First-principles data

We ran HSE06@PBE on the (110) surface of CsCl-type CsBr in Pm-3m (15.0 Å film) and found that its calculated band gap is 5.06 eV. Measurements on bulk CsBr (CsCl type, Pm-3m) find a band gap of 7.3 eV (mostly low-temperature values).
When a free-standing 2D crystal of BiSb3S4Te2 is calculated with HSEsol, the calculated band gap is 1.51 eV.
When the (100) facet of HfSiO4 (hafnium silicate) in I-4m2 (thickness t = 7.5 Å) is calculated with HSE06@PBE, the calculated band gap is 4.90 eV. Experimentally, bulk HfSiO4 (amorphous) has a band gap of 6.0 eV.
We ran DFT (LDA) on TiZrHfGeO8 in I-4 and found that its calculated band gap is 3.14 eV.
We ran HSE06@PBE on cadmium gallate spinel and found that its calculated band gap is 3.05 eV. When it is measured, the band gap is 3.5 eV (powder, diffuse reflectance).
We ran DFT-PBE on ordered CuInS0.5Te0.5Se in C2 and found that its calculated band gap is 0.00 eV.
We ran DFT-r2SCAN on GeZrO4 in Cmmm and found that its calculated band gap is 1.95 eV.
We ran HSE06@PBE on Cd5SeTe4 in Cm and found that its calculated band gap is 0.96 eV. As measured, Cd5SeTe4 (alloy, F-43m) has a band gap of 1.43 eV (photoluminescence).
We ran PBE0@PBE on GaLiNa2As2 in Cmce and found that its calculated band gap is 1.94 eV.
We ran DFT-PBE on the (110) surface of FeCo4 in I4/mmm (7.1 Å film) and found that its calculated band gap is 0.00 eV.
We ran DFT-PBE on Co2FeWP2 in Pmn2_1 and found that its calculated band gap is 0.00 eV.
We ran DFT-PBE on RuNiGe4 in R-3m and found that its calculated band gap is 0.00 eV.